First-principles data

Q: What does PBE+D3(BJ) give for an atomically thin sheet of Pt₄S₃Se₃Te₂?
A: The E_form is -0.27 eV atom⁻¹.

Q: What does PBEsol give for C_{N} (site 4 of 4) in trigonal ordered Ga₀.₂₅Al₀.₇₅N (space group P3m1, no. 156) (25% C doping, +3% biaxial strain in the (0001) plane) (remark: doubtful)?
A: The M_tot per cell is 0.234 μ_B and the largest on-site spin moment is 0.133 μ_B.

Q: What does r2SCAN give for orthorhombic LiN₃Si₂ (110) (space group Cmc2₁, no. 36) (4.6 Å thick)?
A: The surface formation energy is 1.87 J m-2.

Q: What does PBEsol give for H-phase CSTi₂ (11-20) (6.3 Å thick)?
A: The average nearest-neighbor distance ⟨d_NN⟩ is 2.140 Å, the slab thickness between the outermost nuclei is 5.428 Å and the shortest interatomic contact is 2.042 Å.

Q: What does r2SCAN give for an atomically thin sheet of α-antimony telluride (layer count 1)?
A: The EA is 4.15 eV.

Task: estimate the PBE result for layered lithium cobalt oxide (11-20) (5.7 Å thick).
Answer: surface formation energy 2.00 J m-2

Task: estimate the MACE-MPA-0 (machine-learned potential) result for rhombohedral AlGaInO₆Sc (space group R3, no. 146).
Answer: E_form -2.57 eV atom⁻¹

Q: What does TPSS give for Hf_{Sc} (site 1 of 2) in rhombohedral AlInO₆Sc₂ (space group R3, no. 146) (substitution level 1/8) (remark: doubtful)?
A: The M_tot per cell is 0.481 μ_B and the largest on-site spin moment is 0.148 μ_B.

Task: estimate the LDA result for monoclinic Al₃As₃InSb (space group Cm, no. 8).
Answer: volume per atom 25.3 Å³/atom

Experiment gives bulk AlAs (F-43m) a band gap of 2.16 eV (approximate).
Task: estimate the HSE06 result for wurtzite aluminum arsenide (11-20) (space group P6₃mc, no. 186) (10.0 Å thick).
Answer: calculated electronic band gap 2.22 eV

Q: What does r2SCAN give for monoclinic CoSe₄V₂ (010) (space group C2/m, no. 12) (8.3 Å thick) (remark: doubtful: a missing or small moment may come from starting with too little spin, or none)?
A: The N(E) within ~0.2 eV of E_F is 0.791 states/eV per atom.

Q: What does PBEsol give for V_{S}⁰ (next to 3 W) in a sheet of MoS₆W₂ (supercell of 27 atoms)?
A: The VBM depth below vacuum is 5.78 eV.

Task: estimate the LDA (VWN) result for rhombohedral InTl (11-20) (space group R-3m, no. 166) (10.4 Å thick).
Answer: N(E) within ~0.2 eV of E_F 0.647 states/eV per atom

Task: estimate the PBE result for cubic ordered Sc₀.₂₅Al₀.₇₅N (space group P-43m, no. 215).
Answer: crystal density 3.252 g cm⁻³, average nearest-neighbor distance ⟨d_NN⟩ 1.946 Å, lattice parameter a 4.529 Å, mean separation ⟨d⟩ between aluminum and its 4 closest neighbors 1.930 Å and mean separation ⟨d⟩ between scandium and its 4 closest neighbors 2.063 Å

Q: What does r2SCAN give for the (11-20) surface of PbSnSeTe (space group R3m) (8.8 Å film)?
A: The EA is 3.75 eV.

Q: What does PBE give for tetragonal ordered Pt₂Si₀.₂₅Ge₀.₇₅ (space group I4/mmm, no. 139) (remark: doubtful: it includes the strain energy of another functional's geometry)?
A: The E_form is -0.35 eV atom⁻¹.

Task: estimate the PBEsol result for triclinic ordered Mg₀.₂₅Zn₀.₇₅Cl₂ (space group P1, no. 1).
Answer: hole effective mass (harmonic mean over directions) 1.384 m_e and formation energy referenced to the Pna21 phases of ZnCl₂ and MgCl₂ 0.601 meV/atom

Task: estimate the r2SCAN result for a (110) film of TiAu (about 7 Å thick, with Pt for the outermost Au).
Answer: net magnetic moment μ 0.31 μB/atom

Experimentally, PbTe (Fm-3m) has an ionisation energy of 5 eV (photoemission threshold).
Task: estimate the r2SCAN result for rocksalt lead telluride (001) (space group Fm-3m, no. 225) (19.3 Å thick).
Answer: VBM depth below vacuum 4.67 eV

Q: What does HSE06@PBE give for the (100) surface of Ga3PAs2 (space group Imm2) (5.9 Å film)?
A: The calculated electronic band gap is 0.84 eV.

Q: What does PBEsol give for orthorhombic ordered Ga₀.₅Al₀.₅As (110) (space group Pmn2₁, no. 31) (10.8 Å thick)?
A: The EA is 4.00 eV.

Q: What does PET-OMat-S (machine-learned potential) give for Wᵢ⁰ in hexagonal ordered W₀.₂₅Mo₀.₇₅S₂ (space group P-6m2, no. 187) (48-atom supercell, referenced to the pure elements) (remark: doubtful: it includes the strain energy of another functional's geometry)?
A: The E_form is 4.83 eV.

When Ni (Fm-3m) is measured, the ordered moment is 0.62 μB (for Ni, neutron scattering).
Q: What does PBEsol give for fcc nickel?
A: The N(E) within ~0.2 eV of E_F is 1.618 states/eV per atom, the avg. Fermi velocity v_F is 2.964 10⁵ m/s, the degree of spin polarisation around E_F is -79.58 % and the largest on-site spin moment is 0.708 μ_B.

Task: estimate the PBEsol result for monoclinic ordered AlP₀.₅Sb₀.₅ (space group Cm, no. 8).
Answer: highest Γ-point phonon frequency of the simulation cell 413.7 cm^-1

Task: estimate the LDA result for orthorhombic CdPbTe₂ (100) (space group Pmn2₁, no. 31) (4.6 Å thick).
Answer: VBM depth below vacuum 5.25 eV

Q: What does PBEsol give for V_{Ge}⁰ (site 2 of 2) in trigonal CGe₂Si₃ (space group P3m1, no. 156) (24-atom supercell, referenced to the pure elements) (remark: doubtful)?
A: The E_form is 1.69 eV.

Q: What does PET-OMAD-S (machine-learned potential) give for L12 Au₃Pd (space group Pm-3m, no. 221)?
A: The bulk modulus K is 172 GPa.

Q: What does r2SCAN give for Hf2Sn2Se3S5 (space group Cm) (remark: doubtful: it includes the strain energy of another functional's geometry)?
A: The E_form is -1.04 eV atom⁻¹.

Task: estimate the PET-OMat-S+D3(BJ) (machine-learned potential) result for Al3InAs4 (space group P-43m).
Answer: volume per atom 24.1 Å³/atom

Task: estimate the PBEsol result for Cd substituting for Sc (site 2 of 3) in Sc5AlN6 (space group P2/m) (1 in 10).
Answer: calculated maximum gap around the Fermi energy 0.503 eV and calculated HOMO-LUMO gap 0.000 eV

Task: estimate the PBE result for V_{Sr}⁰ in tetragonal Cu₂HfSb₄Sr (space group P4mm, no. 99) (32-atom supercell, referenced to the pure elements).
Answer: E_form 2.86 eV

Task: estimate the HSE06@PBE result for tetragonal AlCaLaO₄ (100) (space group I4mm, no. 107) (5.6 Å thick).
Answer: EA 1.63 eV